Simulation summary

Li$_{2}$SrGe$_{2}$ (space group I4/mmm, No. 139) by isotropic Eliashberg theory in r2SCAN -> superconducting temperature by isotropic Eliashberg theory in r2SCAN 0.0 K
RaH2 (space group P4/nmm) by DFT (r2SCAN) -> net moment 0.0 μB per atom
InGeTe (space group R-3m), temperature: 600 by a constant relaxation time in r2SCAN with spin-orbit coupling -> Seebeck coefficient without doping at 600 K -20 μV/K
BaSrBi (space group I4/mmm), pair: Ba Sr by PET-MAD, in a cluster expansion on structures that the potential relaxed and DFT didn't -> disordering temperature by a learned potential's cluster expansion 1300 K, share of antisites at 1000 K by a learned potential's cluster expansion 13.1 %, ordering energy by a learned potential's cluster expansion 50 meV per atom
IrY2LaI3 (space group P21/m) by r2SCAN+rVV10 -> density 6.43 g/cm³, cohesive energy 4.90 eV/atom, states at Fermi level 0.456 per eV per atom
ZrGe (space group Cmcm) by DFT (r2SCAN) -> density 6.85 g/cm³, energy above competing phases 45 meV/atom, cohesive energy 5.61 eV/atom, states at Fermi level 0.35 per eV per atom
CaCdF$_{4}$ (space group R$\bar{3}$m, No. 166) by hybrid DFT (HSE06) -> calculated band gap 6.1 eV
Rb$_{2}$(N$_{3}$)I (space group P4/mbm, No. 127) by r2SCAN+rVV10 (remark: without LO-TO splitting) -> top optical phonon 2107 cm⁻¹
Li$_{2}$PdSb (space group P6$_{3}$/mmc, No. 194) by DFT (r2SCAN) -> volume 19 Å³ per atom
Rb$_{2}$H$_{2}$TeSe (space group C2/m, No. 12) by r2SCAN+rVV10 -> volume 27 Å³ per atom
Ca2MnZnSb2F2 (space group Pccm) by hybrid DFT (HSE06) -> calculated band gap 1.4 eV
LiSc(CN$_{2}$)$_{2}$ (space group P2/m, No. 10) by r2SCAN+rVV10 -> static permittivity 15
NaMo$_{2}$S$_{4}$ (space group C2/m, No. 12) by DFT (r2SCAN) -> volume 19 Å³ per atom
9R-BaGeO3 (space group R-3m) by DFT (r2SCAN) -> static permittivity 19
Cs$_{2}$H(SH) (space group P4mm, No. 99) by hybrid DFT (HSE06) -> calculated band gap 3.7 eV
BaMgBiAs (space group I4/mmm, No. 139) by r2SCAN+rVV10 -> density 6.14 g/cm³, energy above competing phases 18 meV/atom, cohesive energy 3.42 eV/atom, states at Fermi level 0.08 per eV per atom
RbCaI$_{3}$ (space group Pnma, No. 62) by r2SCAN+rVV10 -> net moment 0.0 μB per atom
Sc$_{5}$Pt$_{2}$ (space group Ibam, No. 72) by DFT (r2SCAN) -> density 7.12 g/cm³, energy above competing phases 25 meV/atom, cohesive energy 5.37 eV/atom, states at Fermi level 0.93 per eV per atom
LiZnF$_{3}$ (space group R3c, No. 161) by DFT (r2SCAN) -> hole mass in the heaviest direction 3.43 mₑ, density-of-states mass of the holes 14.39 mₑ, holes' distance to the next band at their edge 0.00 eV, holes' least distance to the next band, among the states near their edge 0.00 eV
YCu2 (space group Imma) by DFT (r2SCAN) -> volume 18 Å³ per atom [measured: volume 18.07 Å³/atom (diffraction)]
Y$_{2}$SeS$_{2}$ (space group Immm, No. 71) by DFT (r2SCAN) -> calculated band gap 2.3 eV
Cu2PdGe (space group Pmmn) by DFT (r2SCAN) -> calculated band gap 0.0 eV
Mo5N6 (space group P63/mcm) by DFT (r2SCAN) -> volume 10 Å³ per atom
BiSe$_{2}$ (space group C2/m, No. 12) by DFT (r2SCAN) -> net moment 0.0 μB per atom